Simulation summary

* Fe2CoNi (P3m1): MACE-MPA-0 (machine-learned potential) bulk elastic modulus 160 GPa
* Co₂Nb (Fd-3m, #227): SevenNet-0 (machine-learned potential) atomic volume 12.8 Å³/atom [measured: volume 12.95 Å³/atom (diffraction)]
* ScAlO₃ (scandium aluminate) (R3c, #161): GW (G₀W₀@PBE) computed bandgap 7.32 eV
* HfSiC2 (P-4m2): PBE Voigt–Reuss–Hill shear modulus 42.70 GPa, E_Hill 118.0 GPa, C11 309.5 GPa, C12 59.76 GPa, C13 123.5 GPa, C33 274.2 GPa
* FeNiS₂V₂ (Pm, #6): PET-OMat-S (machine-learned potential) Voigt–Reuss–Hill shear modulus 57.07 GPa, E_Hill 151.0 GPa, Poisson's ratio from the Hill-averaged bulk and shear moduli 0.323, longitudinal sound velocity vl (polycrystalline) 5.993 km/s, shear sound speed (polycrystalline) 3.063 km/s, elastic-constant Debye temperature TD 437.1 K
* Mo₄S₇Se (P3m1, #156), at 4 GPa: PBE+D3(BJ) average electron effective mass 0.54 m₀
* AlBiPd₄Y₄ (P4/m, #83), uniaxially strained by -1.5% along [100]: PBE (remark: doubtful) E(ε) − E(0) 1.251 meV atom⁻¹
* BrCl₃K₄ (Pmmm, #47), (010) biaxial strain, ε = +2.4%: LDA lattice parameter a 3.784 Å, unit-cell parameter b 5.130 Å, lattice parameter c 10.68 Å, ρ 2.744 g/cc, mean nearest-neighbour distance 3.188 Å, shortest K–X distance (X in the first shell) 3.187 Å
* Sn2PbSi (R3m), -1% uniaxial strain along [0001]: MACE-MPA-0 (machine-learned potential) E(ε) − E(0) 0.467 meV atom⁻¹, longitudinal stress in uniaxial tension (+) or compression (−) -0.457 GPa
* Fe₅Mn (P-3m1, #164), (0001) biaxial strain, ε = +1.5%: PBEsol strain along the (0001) plane normal -0.873 %
* C₆NbTa₄Ti (Cm, #8), uniaxially strained by -4.5% along [010]: PBE longest C bond length in the first coordination shell 2.279 Å, average lateral strain 1.098 %
* HfO₄V (P4/mmm, #123): LAK net spin moment 0.17 μB per atom